DFT results

rock-salt YbS (Fm-3m) by RPBE (remark: the same as its TO mode, since it is a metal in this method) => LO phonon frequency at Γ 195 1/cm; vs measured: zone-centre LO phonon = 276 cm⁻¹ (77 K, IR)
Nd2Te3 (neodymium(III) telluride) (Pnma) by HSEsol (remark: 4f levels left out) => calculated band-gap energy 0.24 eV; vs measured: Nd2Te3 (Th3P4 type, I-43d): band gap = 0.6 eV
beta-silver molybdate by HSEsol => static k value 10.5; vs measured: static permittivity = 8.08 (ceramic, microwave, sintered at 450 C)
Ni3V2O8 (nickel orthovanadate) (Cmce) by HSE06 => ΔHf -2.03 eV/atom
Ag2In2GeSe6 (Cc) by vdW-DF2 => average volume per atom 30.4 Å^3/atom; vs measured: volume = 25.76 Å³/atom (diffraction)
L12 scandium trialuminide by PET-MAD, Reuss's bound at 300 K, on a structure that the potential relaxed and DFT didn't => bulk modulus K 78 GPa; vs measured: bulk modulus = 99 GPa (L1_2, 298 K)
CoPS3 (C2/m) by LDA => ΔHf -0.35 eV/atom
ErAu2 (I4/mmm) by vdW-DF3-opt2 => average volume per atom 20.1 Å^3/atom; vs measured: volume = 19.94 Å³/atom (diffraction)